cadmium silicon phosphide (space group P3m1) by rVV10 -> ΔEf 0.01 eV atom⁻¹ [experiment: CdSiP2 (I-42d): formation enthalpy -108.8 kJ/mol, or -0.2819 eV/atom]
Ce3Tl (space group Pm-3m), +2% biaxial strain in the (001) plane by SevenNet-0 (machine-learned potential) -> volume per atom 28.6 A^3/atom
In4Ga2N3As3 (space group Cm) by DFT-PBE -> calculated VBM–CBM gap 0.00 eV
TlGa3AlP5 (space group R3m) by DFT-r2SCAN -> calculated VBM–CBM gap 0.98 eV
ScPb2TaO6 (space group Amm2), (010) biaxial strain, ε = +2.4% by DFT-PBEsol -> longest Sc bond length in the first coordination shell 2.198 Å, εzz (z normal to the (010) plane) -1.518 %
antiperovskite Ti3InC by revPBE -> electronic DOS in a window of about ±0.2 eV centered on the Fermi energy 0.714 states/eV per atom
W2MoSi6 (space group C2/m), (010) biaxial strain, ε = -0.5% by DFT-PBEsol (remark: without LO-TO splitting) -> ω_max(Γ) 453 1/cm
ordered Ge0.25Si0.75O2 (space group P2/m), using the SnSi3O8 cell parameters by DFT-r2SCAN -> polycrystalline transverse sound velocity 6.098 km/s, Debye temperature ΘD from the average sound velocity 968.8 K
Sc3Fe4Ge4 (space group Immm) by DFT-PBE -> net spin moment 0.00 μB/atom
SbTe (space group Fm-3m) by SevenNet-l3i5 (machine-learned potential) -> ΔEf 0.00 eV atom⁻¹
ordered MgGa0.5Al1.5O4 (space group C2/m), (100) biaxial strain, ε = -2.4% by DFT-PBE -> longest Ga bond length in the first coordination shell 2.007 Å, εzz (z normal to the (100) plane) 2.151 %
CrMnSe2 (space group P4/mmm) by DFT-PBE -> electronic DOS in a window of about ±0.2 eV centered on the Fermi energy 0.470 states/eV per atom, average Fermi velocity 5.515 10⁵ m/s, near-EF spin polarization 38.08 %, largest single-site spin moment (m_max) 4.204 μ_B
ordered AlAs0.75P0.25 (space group P-43m) by r2SCAN+D3(BJ) -> νH 0.261, HV (empirical estimate) 7.108 GPa, polycrystalline longitudinal sound velocity 6.501 km/s, polycrystalline transverse sound velocity 3.700 km/s, Debye temperature ΘD from the average sound velocity 437.3 K
CdHgSeTe (space group P3m1) by MACE-MPA-0+D3(BJ) (machine-learned potential) -> ΔEf -0.28 eV atom⁻¹
cesium thallium trichloride (space group Fm-3m), +1% [111] uniaxial strain by DFT-r2SCAN -> directionally averaged hole effective mass (harmonic mean) 0.615 m_e, ΔE vs. the undeformed cell 0.094 meV per atom, uniaxial tensile stress (negative in compression) 0.082 GPa
Au3AsSe3 (space group R3c) by SCAN -> effective mass of electrons 0.26 m_e
HfTi2NiSi4 (space group Pm), -1% [001] uniaxial strain by DFT-PBEsol -> cell length a 4.967 Å, cell parameter along the b axis 3.842 Å, unit-cell edge length c 6.156 Å, D_calc 6.425 g/cc, ⟨dNN⟩ 2.455 Å, minimum first-shell distance around Si 2.276 Å
TaNiIn2 (space group I4/mmm) by DFT-r2SCAN (remark: doubtful: it includes the strain energy of another functional's geometry) -> ΔEf 0.36 eV atom⁻¹
BaPr2CoS5 (space group I4/mcm) by DFT-PBE -> volume per atom 23.5 A^3/atom [experiment: volume 23.23 Å³/atom (diffraction)]
zirconium nitride (space group P63/mmc) by optB88-vdW (remark: without LO-TO splitting) -> ω_max(Γ) 623 1/cm
Hf2WMo2C5 (space group R-3m) by PET-OMat-S (machine-learned potential) (remark: without LO-TO splitting) -> ω_max(Γ) 669 1/cm
ordered In0.5Ga0.5Sb (space group P3m1) by DFT (LDA) (remark: doubtful) -> electronic DOS in a window of about ±0.2 eV centered on the Fermi energy 0.026 states/eV per atom
CaF2-type platinum dialuminide by DFT-r2SCAN -> electronic DOS in a window of about ±0.2 eV centered on the Fermi energy 0.378 states/eV per atom, average Fermi velocity 10.36 10⁵ m/s
Ni2HfMnO6 (space group R3) by PET-OMat-S (machine-learned potential) (remark: not the ground state) -> volume per atom 10.7 A^3/atom